Simulation summary

Zr2TiGeO8 (Pmmm) was studied in HSE03, where its calculated E_gap equals 2.77 eV.
Within PBE+D3(BJ), LiAlS₂ (C2, #5) is found to have a static k value of 7.5.
Within PBE+D3(BJ), an I substitutional in Te-I (1 in 27) (remark: doubtful) is found to have an energy of substitution of -0.10 eV.
BiSbBr6 (C2) was studied in PET-MAD-S 1.6+D3(BJ) (machine-learned potential), where its shear modulus (VRH average) equals 7.07 GPa, its aggregate Young's modulus Y (VRH) equals 17.93 GPa and its Poisson's ratio νH in the Hill approximation equals 0.268.
Within DFT-PBEsol, a Pd substitutional in 3C-Ag (1 in 27) (remark: doubtful: the k-mesh, or the interpolation on it, may be too coarse) is found to have an average DOS within approximately ±0.4 eV of the Fermi level of 0.333 states/eV per atom.
Within DFT-PBEsol, the (110) HfTi₂N₃ surface (I4/mmm, #139) (4.3 Å film) is found to have a mean distance to the closest neighbouring atom of 2.076 Å, a separation of the film's two opposite outermost atomic planes of 2.277 Å and a shortest interatomic distance of 2.061 Å.
Experiment gives In (I4/mmm) a volume of 26.02 Å³/atom (diffraction). Within DFT-PBE, body-centered tetragonal In is found to have a volume of 27.5 Å3/atom.
Within DFT-PBEsol, the (100) SnSb surface (Pmna, #53) (9.0 Å film) is found to have a WF of 4.14 eV.
the (010) ordered ZrSi₀.₅Ge₀.₅ surface (P2₁/m, #11) (5.8 Å film) was studied in DFT-PBE, where its γ_surf equals 1.63 J m⁻².
As measured, SnO2 (rutile, P42/mnm) has an electron affinity of 4.5 eV (approximate, from conduction band minimum versus vacuum). the (001) rutile SnO₂ surface (P4₂/mnm, #136) (8.0 Å film) was studied in PBE+D3(BJ), where its CBM depth below vacuum equals 5.80 eV.
As substituting for P in zinc-blende AlP (F-43m) (1 in 27) was studied in PBE+D3(BJ) (remark: doubtful: it includes the strain energy of another functional's geometry), where its energy of substitution equals 0.38 eV.
Within DFT-r2SCAN, the (112̄0) Si₂CGe surface (P3m1, #156) (5.1 Å film) is found to have a WF of 5.18 eV.
Measurements on undoped BiSCl (Pnma) find a band gap of 1.9 eV (powder). Within PBE+D3(BJ), a substitutional Pb impurity at the Bi site in demicheleite-(Cl) (BiSCl) (Pnma, #62) (1 in 8) is found to have a calculated largest energy gap near the Fermi level of 1.771 eV and a calculated occupied-unoccupied gap of 0.000 eV.
The neutral Si vacancy (next to 1 Mo, 5 Si and 4 W) in ordered W₀.₇₅Mo₀.₂₅Ge₀.₂₅Si₁.₇₅ (Amm2, #38) (24-atom cell, from the pure elements) was studied in DFT-PBE, where its formation energy E_f equals 2.68 eV.
Within r2SCAN+rVV10, the neutral Pt vacancy (next to 6 Se) in ordered PtS₀.₅SeTe₀.₅ (P3m1, #156) (24-atom cell) is found to have an average DOS within approximately ±0.4 eV of the Fermi level of 0.304 states/eV per atom.
YTh₃P₈ (Pm, #6) was studied in DFT-PBEsol, where its theoretical density equals 7.001 g/cc, its mean distance to the closest neighbouring atom equals 2.726 Å, its a-axis lattice constant equals 6.885 Å, its unit-cell edge length b equals 3.765 Å, its c lattice constant equals 9.450 Å and its interaxial angle β in the conventional cell equals 90.39 °.
Within DFT-PBE, a substitutional Cl impurity at the S site in CdI2-type HfS₂ (under -3% of biaxial strain in the (0001) plane, 1 in 18) (remark: doubtful: it includes the strain energy of another functional's geometry) is found to have an energy of substitution of -0.30 eV.
When bulk As2Te3 (C2/m) is measured, the band gap is 1.0 eV (298 K). An atomically thin sheet of As₂Te₃ (C2/m, #12) (3 layers) was studied in PBE0@PBE, where its calculated E_gap equals 1.40 eV.
A substitutional Sb impurity at the As site in BaCu₂As₂ (I4/mmm, #139) (1 in 10) was studied in DFT-r2SCAN, where its a-axis lattice constant equals 4.247 Å, its c lattice constant equals 11.72 Å, its average nearest-neighbor distance at the 4-coordinate dopant site equals 2.649 Å and its per-atom volume change ΔV/V0 equals 1.717 %.
Within PET-OMat-S (machine-learned potential), ordered Ba₀.₅Sr₀.₅C₂N₂S₂ (C2, #5) is found to have a shear modulus (VRH average) of 11.11 GPa, an aggregate Young's modulus Y (VRH) of 28.11 GPa, a highest Gamma-point phonon wavenumber of the calculated cell of 2079 cm⁻¹, a ΔH_mix relative to BaC₂N₂S₂ (C2/c) and SrC₂N₂S₂ (C2/c) of 1.070 meV per atom, a Poisson's ratio νH in the Hill approximation of 0.265 and a longitudinal acoustic velocity (polycrystalline average) of 3.715 km/s.
Within MACE-MPA-0+D3(BJ) (machine-learned potential), Li substituting for Na (9-fold site) in Na6S5O (P3) (1 in 18) is found to have an energy of substitution of -0.06 eV.
Within r2SCAN+D3(BJ), the neutral Ga vacancy in ordered In₀.₇₅Ga₀.₂₅Se₀.₇₅S₀.₂₅ (P3m1, #156) (32-atom cell, from the pure elements) is found to have a formation energy E_f of 2.56 eV.
Within DFT-r2SCAN, neutral interstitial In in ordered Ga₀.₅In₀.₅N (P3m1, #156) (36-atom cell) is found to have a largest displacement of a host atom of 0.790 Å.
Within DFT (LDA), a sheet of BiSbTe3 (R3m) (3 layers) is found to have a calculated direct gap Eg,dir of 0.309 eV.
Within DFT-PBEsol, a neutral Ge vacancy in Mg2GeHfO6 (R3) (40-atom cell) is found to have a net spin magnetization integrated over the cell of 4 μ_B and a maximum spin magnetic moment on a single atom of 0.487 μ_B.
Within PET-MAD-S 1.6 (machine-learned potential), a sheet of Ge2BiSb3Te8 (Pm) (1 layer) (remark: doubtful: it includes the strain energy of another functional's geometry) is found to have an E_f of -0.11 eV atom⁻¹.
Within DFT-PBE, a substitutional Hf impurity at the La site (6-fold site) in La₄Ti₃O₁₂ (R3̄, #148) (1 in 8) (remark: doubtful) is found to have a net spin magnetization integrated over the cell of 1 μ_B.
Within PBEsol+D3(BJ), an atomically thin sheet of In₂Ga₄SeS₅ (Cm, #8) (1 layer) (remark: doubtful) is found to have a CBM depth below vacuum of 4.22 eV.
Within DFT-PBEsol, the (010) alpha-RbC₂N₃ surface (9.8 Å film) is found to have a calculated direct gap Eg,dir of 4.420 eV.
Within DFT-PBEsol, LiSbSe₂ (I4₁/amd, #141) is found to have an E_f of -0.66 eV atom⁻¹.
the (110) CsCl-type IrGa surface (10.8 Å film) was studied in PET-OMat-S (machine-learned potential), where its γ_surf equals 1.07 J m⁻².
Within PET-OMat-S (machine-learned potential), AlGa₅As₂Sb₄ (C222, #21) is found to have a longitudinal acoustic velocity (polycrystalline average) of 4.236 km/s, an aggregate shear-wave velocity VS of 2.492 km/s and an elastic Debye temperature θD of 270.9 K.